Formula; Space group; Case; Theory; Remark; Volume [Å³ per atom]; measured
calcium metaniobate; C2/m; -; vdW-DF; -; 14.5; CaNb2O6 (Pbcn): volume = 12.41 Å³/atom (diffraction)
ordered AlP0.8As0.2; I-4; -; LDA; -; 20.6; -
HfV2C2; R-3m; -; r2SCAN; -; 11.6; -
YPtNi; Imma; -; r2SCAN; -; 16.8; -
palladium monotelluride; Cmcm; -; HSE06; -; 21.4; PdTe (P63/mmc): volume = 21.17 Å³/atom (diffraction)
YHg2; P6/mmm; -; HSE06; -; 24.1; volume = 23.23 Å³/atom (diffraction)
PbSn2SSe2; P-3m1; -; PET-MAD-S 1.6 (machine-learned potential); -; 27.2; -
ordered Mg0.375Zn0.625O; P3m1; -; PET-MAD-S 1.6 (machine-learned potential); -; 11.8; -
CaReF6; R-3; (11-20) plane strained biaxially by -1%; HSEsol; -; 17.5; -
ZrNbGa; I4/mmm; -; PBEsol; -; 18.4; -
L10 AuCu; -; -; PET-OMAD-S (machine-learned potential); -; 14.2; volume = 14.39 Å³/atom (diffraction)
InAl7As5Sb3; R3m; -; PBE0+SOC; -; 25.9; -
Pt2Au; I4/mmm; -; EAM (force field); -; 15.8; -
Li2TlAsTe4; I-42m; -; HSE06; -; 31.6; -
C2F6O3; P-1; at a pressure of 4.5 GPa; r2SCAN+rVV10; -; 9.7; C2F6O3 (P-1) at ambient pressure: volume = 12.73 Å³/atom (diffraction)
AgGaSnO4; I-4; -; rVV10; -; 16.8; -
BWO; Aea2; -; r2SCAN+SOC; -; 14.0; Bi2WO6 (Pca21): volume = 13.53 Å³/atom (296 K, diffraction)
MgZn2O3; I-4m2; (110) plane strained biaxially by -1.5%; PBEsol; -; 11.7; -
HgGa2Se2; R-3m; -; LDA; doubtful: it relaxed to a cell whose proportions differ from the given one's by over 8%; 24.7; -
Ca2HgSi; Fm-3m; -; TPSS; -; 25.1; -
bct elemental silicon; I4/mmm; at a pressure of 2 GPa; PBEsol; -; 20.7; Si (Fd-3m) at ambient pressure: volume = 20.02 Å³/atom (diffraction)
LiIn2SbTe2; I-4m2; -; TM; -; 32.9; -
Ru2ZrGe; P4/mmm; -; HSE06; -; 15.0; -
PtO2F; C2221; -; PBEsol; doubtful: two programs disagree under PBEsol; 13.6; -